First-principles data

Crystal	Space group	expt.	Theory	Cell volume per atom [A^3/atom]
Tb-Cu-In compound TbCu₄In	F-43m	-	r2SCAN meta-GGA	15.4
C2H8Mn2N2Se2	Pbca	volume = 12.29 Å³/atom (293 K, diffraction)	r2SCAN+rVV10	11.9
Co-Pt-Zn compound CoPt₄Zn	P4/mmm	-	r2SCAN meta-GGA	14.3
Zr-Ti compound Zr₅Ti	P-62m	-	r2SCAN meta-GGA	22.4
Y-Sc-Zn compound Y₃ScZn₂	P4/mmm	-	r2SCAN meta-GGA	25.0
KRhF₄ (potassium rhodium fluoride)	C2/c	-	r2SCAN meta-GGA	14.2
Sr₂La₁₄Cu₅Zn₃O₃₂	Pm	-	r2SCAN meta-GGA	13.6
Ba12SrCa6	R-3	-	r2SCAN meta-GGA	58.3
Ag-Zn-Al compound Ag₂Zn₃Al₄	P3m1	-	r2SCAN meta-GGA	16.0
CaPb2Sn3Te6	C2/m	-	r2SCAN+rVV10	32.8
Ti-Fe-Pd compound TiFe₂Pd₆	Fmmm	-	r2SCAN meta-GGA	14.6
Ni-Pt compound Ni₃Pt	Cmmm	-	r2SCAN meta-GGA	11.9
pyrochlore Tl₂Ge₂O₇	-	-	r2SCAN meta-GGA	11.1
Rh₆Al₅Si (rhodium aluminum silicide)	Immm	-	r2SCAN meta-GGA	13.1
BaPb₃Ti₄O₁₂ (barium lead titanium oxide)	Pmm2	-	r2SCAN meta-GGA	13.1
Pd-Pt-Au compound Pd₆PtAu₃	Pbam	-	r2SCAN meta-GGA	15.8
Y-Hf-Al compound YHf₃Al₈	R3m	-	r2SCAN meta-GGA	17.8
Mn₃O₅F	Pmn2₁	-	r2SCAN+U	9.8
Sc-Ti-Zn-Ga compound ScTiZnGa	F-43m	-	r2SCAN meta-GGA	17.0
FeTeCl7	P1	volume = 29.35 Å³/atom (diffraction)	r2SCAN+U+rVV10	28.2
Ti-Ni-Cu compound Ti₂Ni₄Cu₃	P-3m1	-	r2SCAN meta-GGA	11.8
Ta-Pd-Zn compound TaPd₂Zn	P4/mmm	-	r2SCAN meta-GGA	15.0
Nb-Mo-Mn compound Nb₃Mo₂Mn	Cmmm	-	r2SCAN meta-GGA	16.4
Ca(OH)₂-II	-	Ca(OH)2 (P-3m1): volume = 10.96 Å³/atom (298 K, diffraction)	r2SCAN meta-GGA	9.5
Rb₂(H₆TeO₆)(SO₄)	P2₁/c	-	r2SCAN meta-GGA	12.4
Ta₂Ru₅SnB₂ (tantalum ruthenium tin boride)	P4/mbm	-	r2SCAN meta-GGA	13.3
HfNbSi₂P₂	P4mm	-	r2SCAN meta-GGA	15.9
Li₂CaPaS₄ (lithium calcium protactinium sulfide)	I-4m2	-	r2SCAN meta-GGA	21.4
La-Co-Sn compound La₄Co₂Sn	Cc	-	r2SCAN meta-GGA	27.1
Y₇Ni₅In₆Ge₃ (yttrium nickel indium germanide)	P-6	-	r2SCAN meta-GGA	20.7
Mn₂PdN (manganese palladium nitride)	R-3m	-	r2SCAN meta-GGA	12.2
ε-Cu₃Sb	-	-	r2SCAN meta-GGA	14.6